DFT results

## diamond (C), +5.4% shear deformation between [110] and [001]
PBE+D3(BJ) results
calculated band gap: 3.96 eV
observed: unstrained C (diamond, Fd-3m): band gap = 5.4 eV (300 K)

## ordered ZnSe0.5Te0.5 (space group P3m1)
Stillinger-Weber (force field) results
elastic constant C44: 28.30 GPa
Poisson's ratio (Hill average): 0.316
longitudinal speed of sound in a polycrystal: 4.721 km/s
transverse speed of sound in a polycrystal: 2.447 km/s
elastic Debye temperature: 276.6 K

## cubic InN
r2SCAN meta-GGA results
remark: without LO-TO splitting
top optical phonon: 458 cm-1
observed: InN (F-43m): highest zone-centre phonon = 457 cm⁻¹ (film, Raman scattering)

## Co3Cu2 (space group P-3m1), +2.4% strain applied along the [0001] axis
MEAM (force field) results
volume: 11.5 Å³/atom

## ordered W0.25Mo0.75N (space group P2/m), +1.2% (010) biaxial strain
r2SCAN meta-GGA results
density of states within about 0.2 eV of the Fermi level: 0.463 states/eV per atom
energy relative to the unstrained cell: 6.979 meV/atom
mean in-plane stress, positive in tension: 8.994 GPa

## NbTiAlC (space group P-6m2)
DFT (PBEsol) results
energy of formation: -0.71 eV/atom

## MnSiN2 (space group Pna21)
r2SCAN meta-GGA results
volume: 10.7 Å³/atom
observed: volume = 10.83 Å³/atom (diffraction)

## CsLiCoF4 (space group P4/mmm)
r2SCAN meta-GGA results
net moment: 0.00 μB/atom

## SrSnO3 (space group Imma), -1.5% (001) biaxial strain
DFT (PBE) results
lattice constant a: 5.692 Å
lattice constant b: 8.016 Å
lattice constant c: 5.879 Å
density: 6.298 g/cm³
mean distance to the nearest neighbour: 2.155 Å
shortest distance from Sn to its first shell of neighbours: 2.059 Å
observed: unstrained SrSnO3 (orthorhombic, Pnma): density = 6.56 g/cm³ (powder, X-ray density)

## rutile SnO2
MACE-MPA-0 (machine-learned potential) results
lowest optical phonon at the zone centre (negative if imaginary): 112.3 cm⁻¹

## ZrMo3Te8 (space group Pm), +2.4% [001] uniaxial strain, lateral dimensions fixed
rVV10 results
calculated band gap: 0.00 eV

## ZnTe (space group P6_3mc)
RPBE results
volume: 30.6 Å³/atom
observed: ZnTe (F-43m): volume = 28.22 Å³/atom (diffraction)

## β-Ga2O3, +3% strain applied along the [010] axis
HSE06@PBE results
calculated band gap: 3.51 eV
observed: unstrained Ga2O3 (C2/m): band gap = 4.85 eV (300 K)

## MnCuP (space group Pnma), on the lattice of MnNiP
DFT-LDA results
net moment: 0.33 μB/atom

## cubic SrMoO3 (space group Pm-3m), fixed BaMoO3 cell
DFT (PBEsol) results
mean distance to the nearest neighbour: 2.172 Å
mean distance from the Sr site to its 12 nearest neighbours: 2.836 Å

## Pb3Ti2SnO9 (space group P4mm), +1.5% (001) biaxial strain
DFT (PBEsol) results
strain normal to the (001) plane: -2.735 %

## α-Si3N4 (space group P31c), +2.4% uniaxial strain along [11-20]
PET-MAD-S 1.6 (machine-learned potential) results
energy relative to the unstrained cell: 6.371 meV/atom
uniaxial stress, positive in tension: 8.164 GPa

## SnMgO2 (space group P4mm)
PET-OMAD-S+D3(BJ) (machine-learned potential) results
volume: 15.8 Å³/atom

## ordered W0.25Mo0.75S1.5Se0.5 (space group Cm), at 4 GPa
PBE+D3(BJ) results
remark: doubtful
mean electron mass: 0.49 m_e

## hexagonal GeSb4Te7, +1.2% (0001) biaxial strain
rVV10 results
energy relative to the unstrained cell: 1.943 meV/atom
mean in-plane stress, positive in tension: 0.774 GPa

## CaMgAsI (space group Pmm2)
DFT (PBE) results
remark: without LO-TO splitting
top optical phonon: 325 cm-1

## Mg2Cu (space group P6_222)
DFT (PBEsol) results
volume: 17.6 Å³/atom
observed: Mg2Cu (Fddd): volume = 18.22 Å³/atom (diffraction)

## Sr2PbNbO6 (space group P4/mmm)
rSCAN results
volume: 14.9 Å³/atom

## ordered Cd0.5Hg0.5Se (space group P-4m2), -1% (001) biaxial strain
DFT (PBEsol) results
lowest optical phonon at the zone centre (negative if imaginary): 25.09 cm⁻¹